Calculated properties

MgCuHfO4 in Imma; r²SCAN; mean atomic volume 11.4 Å3/atom
SrMgZn2In2 in P-3m1; r²SCAN; theoretical density 5.516 g/cm^3; avg. NN distance rNN 2.875 Å; cell parameter a 4.628 Å; c lattice constant 7.665 Å; mean bond length between the Zn site and its 7 nearest neighbours 2.920 Å
tetragonal Sc2ZrCo3 in P4/mmm; HSE06; maximum local spin moment 1.433 μB
orthorhombic Ag2FeSnS4 in Fmm2, +2% (001) biaxial strain; PBEsol; magnetic moment per atom 0.00 μB per atom
Mg2La2Sb2N in I4/mmm; MACE-MPA-0 (machine-learned potential); mean atomic volume 24.5 Å3/atom
hexagonal silica (SiO2) in P6_322, uniaxially strained by -2% along [1-100]; SCAN (remark: doubtful); direction-averaged hole mass mh (harmonic mean) 1.674 m₀
CuP2MoSe6 in C2; r2SCAN+rVV10; magnetic moment per atom 0.30 μB per atom
rhombohedral La4Sn3 in R-3; r²SCAN; formation enthalpy -0.89 eV/atom
Ru2Nb2C3 in C2/m; LDA; near-Fermi-level density of states (DOS, window half-width ≈ 0.2 eV) 0.378 states/eV per atom
cubic Cr3In in Pm-3n; SevenNet-0 (machine-learned potential) (remark: doubtful: the cell is unstable against strain in DFT); K0 183 GPa
CsHgTlCl6 in P312; PET-OMAD-S (machine-learned potential); K0 16 GPa
In2CS in P-4m2; PET-OMat-S (machine-learned potential); elastic stiffness constant C44 44.32 GPa; isotropic Poisson ratio (VRH) 0.273; polycrystalline longitudinal elastic wave velocity vl 4.860 km/s; isotropic aggregate VS 2.718 km/s; Debye temperature (elastic) 324.8 K
cubic Mn2FeAl in Fm-3m; PET-OMat-S (machine-learned potential) (remark: not the ground state); mean atomic volume 12.2 Å3/atom
triclinic MnPd4 in P-1, uniaxially strained by +1% along [010], zero transverse strain; r²SCAN; calculated electronic band gap 0.00 eV
monoclinic Y2Cr2C3 in C2/m, -1% (001) biaxial strain; r²SCAN; cell parameter a 10.28 Å; unit-cell edge length b 3.345 Å; c lattice constant 5.594 Å; theoretical density 5.700 g/cm^3; avg. NN distance rNN 2.062 Å; shortest C–neighbor distance in the first coordination shell 1.867 Å
tetragonal Hf2Pd2GaBi in P-4m2; SCAN (remark: doubtful: it includes the strain energy of another functional's geometry); formation enthalpy -0.71 eV/atom
orthorhombic Al5Cd in Pmma; r²SCAN; theoretical density 3.924 g/cm^3; avg. NN distance rNN 2.795 Å; cell parameter a 9.197 Å; unit-cell edge length b 2.870 Å; c lattice constant 7.930 Å; mean bond length between the Cd site and its 11 nearest neighbours 2.897 Å
tetragonal Sc5Ag4Li in P4/mmm; MACE-MPA-0 (machine-learned potential); formation enthalpy -0.19 eV/atom
rhombohedral Pt3Pd4 in R3; r²SCAN; theoretical density 15.94 g/cm^3; avg. NN distance rNN 2.752 Å; cell parameter a 7.336 Å; c lattice constant 6.777 Å; mean bond length between the Pd site and its 12 nearest neighbours 2.773 Å
triclinic Fe8Pt6CoPd in P-1, under 5 GPa; HSE06; calculated electronic band gap 0.00 eV
BaSiCl6 in Fm-3m; PBEsol; VRH shear modulus G 7.34 GPa; polycrystalline Young's modulus (Hill) 19.99 GPa; elastic stiffness constant C11 61.45 GPa; elastic stiffness constant C12 5.34 GPa; elastic stiffness constant C44 1.57 GPa
orthorhombic CoNi5 in Cmmm; PBEsol; mean atomic volume 10.4 Å3/atom
tetragonal ZnZrN2 in I4_1/amd; PET-MAD-S 1.6 (machine-learned potential); elastic stiffness constant C11 263.5 GPa; elastic stiffness constant C12 314.1 GPa; elastic stiffness constant C13 131.8 GPa; elastic stiffness constant C33 139.9 GPa; elastic stiffness constant C44 107.6 GPa
tetragonal CrCo2Ni9 in P4/mmm; LDA; elastic stiffness constant C13 205.9 GPa; elastic stiffness constant C33 351.0 GPa; elastic stiffness constant C44 162.1 GPa; maximum local spin moment 1.665 μB; magnetocrystalline anisotropy energy E_MCA (positive favors an easy axis) 0.004 meV/atom; K_MCA (> 0 for an easy axis) 0.056 MJ/m³
monoclinic TaPt2S3Se3 in Cm; r2SCAN+D3(BJ); near-Fermi-level density of states (DOS, window half-width ≈ 0.2 eV) 0.482 states/eV per atom
HgZn4S3Se2 in Imm2, +2.4% biaxial strain in the (100) plane; PBEsol; total energy per atom referenced to zero strain 9.019 meV/atom; mean biaxial stress (tension positive) 2.856 GPa
rhombohedral CrB3 in R-3m; RPA@r2SCAN; formation enthalpy -0.22 eV/atom
hexagonal zinc sulfide (ZnS) in P6_3mc; r²SCAN; mean atomic volume 19.5 Å3/atom; vs expt.: ZnS (4-layer polytype, P63mc): volume = 19.81 Å³/atom (diffraction)
Ti3Mo5 in P4/mmm; r²SCAN; near-Fermi-level density of states (DOS, window half-width ≈ 0.2 eV) 1.067 states/eV per atom; relative energy vs. the Cmmm polymorph -51.00 meV/atom
orthorhombic GaSCl in Amm2, (001) in-plane biaxial strain of +1.5%, no out-of-plane cell relaxation; HSE06+D3; calculated direct band gap 4.327 eV; direction-averaged hole mass mh (harmonic mean) 2.032 m₀; total energy per atom referenced to zero strain 1.721 meV/atom; mean biaxial stress (tension positive) 0.947 GPa
LaTaN2O in Fmmm, +1.5% biaxial strain in the (001) plane; PBE0; calculated direct band gap 2.218 eV; vs expt.: unstrained LaTaN2O (alloy, Imma): band gap = 2.0 eV (optical measurement)
tetragonal AuGa2PSe2 in I-4m2; r²SCAN; strong-absorption onset (α = 10 μm⁻¹) 1.477 eV; reflectance at 589 nm 29.55 %; n(589 nm) 3.237; n(193 nm) 2.336; extinction coefficient at 193 nm 2.146